triclinic Mg2AlF7 (space group P-1, No. 2), temperature: 300, grain: 20 / r2SCAN / highest principal lattice thermal conductivity (LTC) at 300 K from an r2SCAN phonon BTE calculation 7.96 W/mK / isotopically pure average lattice thermal conductivity at 300 K (r2SCAN, BTE) 6.75 W/mK / 4-phonon to total scattering rate ratio for heat-carrying modes (phonon BTE, r2SCAN, 300 K) 5.2 % / phonon MFP at 50% of cumulative κL at 300 K from the Boltzmann transport equation with r2SCAN 30.2 nm / BTE-calculated LTC along the a axis at 300 K using r2SCAN 5.44 W/mK / lattice thermal conductivity along the b axis at 300 K (BTE, r2SCAN) 7.27 W/mK
monoclinic Sm3O3(AsO4) (space group P21/c, No. 14), temperature: 300 / r2SCAN / highest principal lattice thermal conductivity (LTC) at 300 K from an r2SCAN phonon BTE calculation 3.46 W/mK / isotopically pure average lattice thermal conductivity at 300 K (r2SCAN, BTE) 2.89 W/mK / 4-phonon to total scattering rate ratio for heat-carrying modes (phonon BTE, r2SCAN, 300 K) 5.3 % / phonon MFP at 50% of cumulative κL at 300 K from the Boltzmann transport equation with r2SCAN 28.0 nm / BTE-calculated LTC along the a axis at 300 K using r2SCAN 2.63 W/mK / lattice thermal conductivity along the b axis at 300 K (BTE, r2SCAN) 2.54 W/mK
AgZn2GaTe4 (space group I-42m), temperature: 300 / r2SCAN / highest principal lattice thermal conductivity (LTC) at 300 K from an r2SCAN phonon BTE calculation 4.60 W/mK / isotopically pure average lattice thermal conductivity at 300 K (r2SCAN, BTE) 4.56 W/mK / 4-phonon to total scattering rate ratio for heat-carrying modes (phonon BTE, r2SCAN, 300 K) 19.8 % / phonon MFP at 50% of cumulative κL at 300 K from the Boltzmann transport equation with r2SCAN 141.5 nm / BTE-calculated LTC along the a axis at 300 K using r2SCAN 4.60 W/mK / lattice thermal conductivity along the b axis at 300 K (BTE, r2SCAN) 4.60 W/mK
Ag2CdSnS4 (space group I-4), temperature: 300 / r²SCAN+rVV10 / highest principal lattice thermal conductivity (LTC) at 300 K from an r2SCAN phonon BTE calculation 0.50 W/mK / isotopically pure average lattice thermal conductivity at 300 K (r2SCAN, BTE) 0.49 W/mK / relative weight of four-phonon processes in the scattering of heat-conducting phonons at 300 K from r2SCAN with van der Waals interactions 39 % / phonon MFP at 50% of cumulative κL at 300 K from the Boltzmann transport equation with r2SCAN 3.9 nm / BTE-calculated LTC along the a axis at 300 K using r2SCAN 0.50 W/mK / lattice thermal conductivity along the b axis at 300 K (BTE, r2SCAN) 0.50 W/mK
orthorhombic ordered Ge0.125Si0.875O2 (space group Cmmm, No. 65), temperature: 300 / r2SCAN / highest principal lattice thermal conductivity (LTC) at 300 K from an r2SCAN phonon BTE calculation 77.00 W/mK / isotopically pure average lattice thermal conductivity at 300 K (r2SCAN, BTE) 50.04 W/mK / 4-phonon to total scattering rate ratio for heat-carrying modes (phonon BTE, r2SCAN, 300 K) 2.1 % / phonon MFP at 50% of cumulative κL at 300 K from the Boltzmann transport equation with r2SCAN 86.5 nm / BTE-calculated LTC along the a axis at 300 K using r2SCAN 33.77 W/mK / lattice thermal conductivity along the b axis at 300 K (BTE, r2SCAN) 35.78 W/mK
cubic ZrAuIn (space group F-43m, No. 216), temperature: 300 / r2SCAN / highest principal lattice thermal conductivity (LTC) at 300 K from an r2SCAN phonon BTE calculation 12.75 W/mK / isotopically pure average lattice thermal conductivity at 300 K (r2SCAN, BTE) 12.86 W/mK / 4-phonon to total scattering rate ratio for heat-carrying modes (phonon BTE, r2SCAN, 300 K) 5.7 % / phonon MFP at 50% of cumulative κL at 300 K from the Boltzmann transport equation with r2SCAN 72.2 nm / BTE-calculated LTC along the a axis at 300 K using r2SCAN 12.75 W/mK / lattice thermal conductivity along the b axis at 300 K (BTE, r2SCAN) 12.75 W/mK
tetragonal LiGa2AsSe2 (space group I-4m2, No. 119), temperature: 300 / r²SCAN+rVV10 / highest principal lattice thermal conductivity (LTC) at 300 K from an r2SCAN phonon BTE calculation 22.41 W/mK / isotopically pure average lattice thermal conductivity at 300 K (r2SCAN, BTE) 18.53 W/mK / 4-phonon to total scattering rate ratio for heat-carrying modes (phonon BTE, r2SCAN, 300 K) 14.2 % / phonon MFP at 50% of cumulative κL at 300 K from the Boltzmann transport equation with r2SCAN 130.7 nm / BTE-calculated LTC along the a axis at 300 K using r2SCAN 22.41 W/mK / lattice thermal conductivity along the b axis at 300 K (BTE, r2SCAN) 22.41 W/mK
tetragonal Ba4Bi2O (space group I4mm, No. 107) / r²SCAN+rVV10 / highest principal lattice thermal conductivity (LTC) at 300 K from an r2SCAN phonon BTE calculation 1.61 W/mK
tetragonal SrPb4Se5 (space group I4/m, No. 87), temperature: 300 / r²SCAN+rVV10 / highest principal lattice thermal conductivity (LTC) at 300 K from an r2SCAN phonon BTE calculation 1.44 W/mK / isotopically pure average lattice thermal conductivity at 300 K (r2SCAN, BTE) 1.27 W/mK / 4-phonon to total scattering rate ratio for heat-carrying modes (phonon BTE, r2SCAN, 300 K) 11.6 % / phonon MFP at 50% of cumulative κL at 300 K from the Boltzmann transport equation with r2SCAN 20.5 nm / BTE-calculated LTC along the a axis at 300 K using r2SCAN 1.18 W/mK / lattice thermal conductivity along the b axis at 300 K (BTE, r2SCAN) 1.18 W/mK
tetragonal ordered MgSn0.5Ge0.5P2 (space group I-4, No. 82) / r2SCAN / highest principal lattice thermal conductivity (LTC) at 300 K from an r2SCAN phonon BTE calculation 19.37 W/mK
delafossite YCuO2 (space group R-3m, No. 166), temperature: 300 / r2SCAN / highest principal lattice thermal conductivity (LTC) at 300 K from an r2SCAN phonon BTE calculation 23.53 W/mK / isotopically pure average lattice thermal conductivity at 300 K (r2SCAN, BTE) 20.52 W/mK / 4-phonon to total scattering rate ratio for heat-carrying modes (phonon BTE, r2SCAN, 300 K) 16.2 % / phonon MFP at 50% of cumulative κL at 300 K from the Boltzmann transport equation with r2SCAN 132.9 nm / BTE-calculated LTC along the a axis at 300 K using r2SCAN 18.54 W/mK / lattice thermal conductivity along the b axis at 300 K (BTE, r2SCAN) 18.54 W/mK
wurtzite InAs (space group P63mc), temperature: 300, grain: 50 / r²SCAN+rVV10 / highest principal lattice thermal conductivity (LTC) at 300 K from an r2SCAN phonon BTE calculation 25.26 W/mK / isotopically pure average lattice thermal conductivity at 300 K (r2SCAN, BTE) 24.56 W/mK / 4-phonon to total scattering rate ratio for heat-carrying modes (phonon BTE, r2SCAN, 300 K) 27.8 % / phonon MFP at 50% of cumulative κL at 300 K from the Boltzmann transport equation with r2SCAN 377.5 nm / BTE-calculated LTC along the a axis at 300 K using r2SCAN 24.15 W/mK / lattice thermal conductivity along the b axis at 300 K (BTE, r2SCAN) 24.15 W/mK [lab value: InAs (P63mc): thermal conductivity = 14 W/(m K) (nanostructure, 70 nm, along c, 295 K, 3-omega on suspended single nanowires)]